Simulation summary

* Na3La3S3Te2Se (space group Cm): DFT (PBEsol) volume 28.0 Å³ per atom
* BaAl3Si (space group I4mm): HSE06 hybrid DFT electronic DOS in a window of about ±0.4 eV centered on the Fermi energy 0.309 states/eV per atom, highest zone-center phonon frequency of the computed cell 349.8 1/cm
* yttrium tantalate (space group I41/amd): r2SCAN meta-GGA minimum optical phonon frequency ω_min at the Γ point (imaginary modes negative) 88.77 1/cm, κl,avg (300 K) 3.276 W/mK, lattice thermal conductivity κ⊥ (normal to c) at 300 K 3.170 W/mK, lattice thermal conductivity κL along c at 300 K 3.486 W/mK, average lattice thermal conductivity of the isotopically pure crystal at 300 K 3.277 W/mK
* Rb2TeBr4 (space group I4/mmm): DFT (PBEsol) shear modulus (VRH average) 5.72 GPa, Young's modulus (Voigt–Reuss–Hill average) 14.36 GPa, second-order elastic constant C11 21.06 GPa, second-order elastic constant C12 5.63 GPa, second-order elastic constant C13 5.05 GPa
* CrRh2Pt (space group C2/m): BLYP magnetic moment per atom 0.43 μB per atom
* PdNiGe (space group P4/nmm), -1.5% equibiaxial strain in (110): r2SCAN meta-GGA minimum optical phonon frequency ω_min at the Γ point (imaginary modes negative) 96.24 1/cm
* SrCu (space group R-3m): HSE06 hybrid DFT volume 32.3 Å³ per atom
* YInF4 (space group C2/c): DFT (PBEsol) formation enthalpy -3.25 eV/atom
* Li2Zn3 (space group P-3m1): HSE06 hybrid DFT formation enthalpy 0.06 eV/atom
* K2NaNbSe4 (space group I-42m): DFT (PBEsol) second-order elastic constant C13 6.91 GPa, second-order elastic constant C33 41.41 GPa, second-order elastic constant C44 0.42 GPa, VRH Poisson's ratio 0.398
* ScBi2SbS6 (space group P1), -2.4% uniaxial strain along [001]: r2SCAN meta-GGA static dielectric constant ε0 31.1
* MgNi3Sc4 (space group Im-3m): BEEF-vdW volume 17.4 Å³ per atom
* Ca4Pd4ZnHg (space group C2/m): PET-OMat-S (machine-learned potential) formation enthalpy -0.68 eV/atom
* CaAu2As2 (space group I4/mmm): rMGGAC (remark: doubtful: the run may have ended in a false, metastable or unconverged electronic or spin state) electronic DOS in a window of about ±0.2 eV centered on the Fermi energy 0.319 states/eV per atom
* HfAg2 (space group P4/nmm), at 7.5 GPa: r2SCAN+SOC volume 17.8 Å³ per atom
* Au3PSSe3 (space group Cm): PET-OMat-S (machine-learned potential) shear modulus (VRH average) 12.47 GPa, Young's modulus (Voigt–Reuss–Hill average) 31.86 GPa, VRH Poisson's ratio 0.278, longitudinal wave speed cL in a polycrystal 2.345 km/s, shear sound speed (polycrystalline) 1.301 km/s, θD from elastic constants 147.3 K
* SnSi6C (space group P3m1), at 10 GPa: DFT (PBEsol) relative change in volume ΔV/V0 -9.315 %
* PbCd3Se2S2 (space group C2): B3LYP calculated minimum direct band gap 3.052 eV
* MgO (space group P63mc), on the lattice of ZnO: HSE06 hybrid DFT calculated energy band gap 5.31 eV [measured: unstrained MgO (Fm-3m): band gap = 7.8 eV]
* K2AuAs (space group Cmcm): PET-MAD-S 1.6 (machine-learned potential) shear modulus (VRH average) 10.57 GPa, Young's modulus (Voigt–Reuss–Hill average) 27.46 GPa, VRH Poisson's ratio 0.299, longitudinal wave speed cL in a polycrystal 2.733 km/s, shear sound speed (polycrystalline) 1.464 km/s, θD from elastic constants 157.6 K
* rock-salt GaN (space group Fm-3m): HSE06 hybrid DFT (remark: without LO-TO splitting) highest phonon wavenumber at q = 0 (without LO–TO splitting) 257 1/cm [measured: GaN (F-43m): highest zone-centre phonon = 552 cm⁻¹]
* LaTi2TaO8 (space group I-4m2): HSE06+BSE (remark: doubtful) Eb^exc of the direct-exciton ground state 0.419 eV, refractive index n at 589 nm with electron-hole interaction 2.331
* NiAg2Zn3 (space group P4/mmm): HSE06 hybrid DFT volume 14.7 Å³ per atom
* Zr2InN (space group P63/mmc): PET-OMat-S (machine-learned potential) volume 17.7 Å³ per atom